When tetragonal ordered Mg0.2Cd0.8O [I-4] is calculated with r2SCAN+rVV10, the net magnetic moment is 0.00 μB per atom.
When rhombohedral Bi2Te3 [R-3m] is calculated with HSE06 hybrid DFT (remark: without spin-orbit coupling), the computed band gap is 1.06 eV. Experiment gives it a band gap of 0.15 eV (300 K, optical absorption edge).
We ran r2SCAN, averaged at 300 K, over all directions on zinc-blende ZnPo and found that its mean hole mass is 0.46 mₑ.
When orthorhombic YNiGe2 [Cmcm] is calculated with r2SCAN meta-GGA, the volume is 17.6 Å³ per atom.
When monoclinic SrZrSi2O7 [P2_1/c] is calculated with r2SCAN meta-GGA, the electronic permittivity is 3.09.
When the (012) surface of BaSn2S3 [P21/m] is calculated with r2SCAN+rVV10, the surface energy is 0.45 J/m².
When tetragonal CoGa4Al [I4/mcm] is calculated with r2SCAN meta-GGA, the root-mean-square Fermi velocity is 3.62 10⁵ m/s, the plasma frequency along a is 2.79 eV, the plasma frequency along b is 2.79 eV and the plasma frequency along c is 3.22 eV.
We ran HSE06 hybrid DFT on monoclinic Ca2WO5 [P2_1/c] and found that its computed band gap is 4.37 eV.
When HgTe [F-43m] (temperature: 300) is calculated with Boltzmann equation in PET-MAD, on a structure that the potential relaxed and DFT didn't, the mean lattice thermal conductivity at 300 K by the Boltzmann equation in a learned potential is 1.35 W/(m K), the lattice thermal conductivity in its best direction at 300 K by the Boltzmann equation in a learned potential is 1.35 W/(m K), the lattice thermal conductivity in its worst direction at 300 K by the Boltzmann equation in a learned potential is 1.35 W/(m K), the ratio of the best direction's lattice thermal conductivity to the worst's at 300 K by the Boltzmann equation in a learned potential is 1.00, the mean lattice thermal conductivity with one isotope of each element at 300 K by the Boltzmann equation in a learned potential is 1.36 W/(m K) and the mean width of the phonons, as a share of their frequency, at 300 K by the Boltzmann equation in a learned potential is 6.92 %. Experimentally, it has a thermal conductivity of 2 W/(m K) (sphalerite, 300 K).
When SrNiIn4 [Cmcm] is calculated with Meep, on r2SCAN, the wire-grid extinction ratio at 193 nm is 7.5 dB and the wire-grid transmittance at 193 nm is 25 %.
When the (211) surface plane of tetragonal Ti2GeH [I4/mcm] is calculated with r2SCAN meta-GGA, the surface energy is 1.91 J/m².
We ran r2SCAN meta-GGA on orthorhombic La2ZrO5 [Pnma] and found that its free path beyond which half of the heat is carried at 300 K by the Boltzmann equation in r2SCAN is 21.9 nm, its mean lattice thermal conductivity with one isotope of each element at 300 K by the Boltzmann equation in r2SCAN is 1.94 W/(m K) and its share of the heat-carrying phonons' scattering that is by four-phonon collisions at 300 K by the Boltzmann equation in r2SCAN is 13.7 %.
When TlSe-type TlInS2 is calculated with r2SCAN+rVV10, the computed band gap is 1.14 eV. In the lab, TlInS2 (layered, C2/c) shows a band gap of 2.28 eV (fundamental absorption edge).
We ran strained cells' stresses (r2SCAN+rVV10) on In2S3 [R-3c] and found that its longitudinal modulus, as AMSET was given it is 124 GPa.
We ran r2SCAN meta-GGA on HfZr2Bi3 [Cmcm] and found that its formation energy is -0.41 eV per atom.
We ran DFT (PBEsol) on monoclinic Zr3SnO8 [P2] and found that its volume is 12.2 Å³ per atom.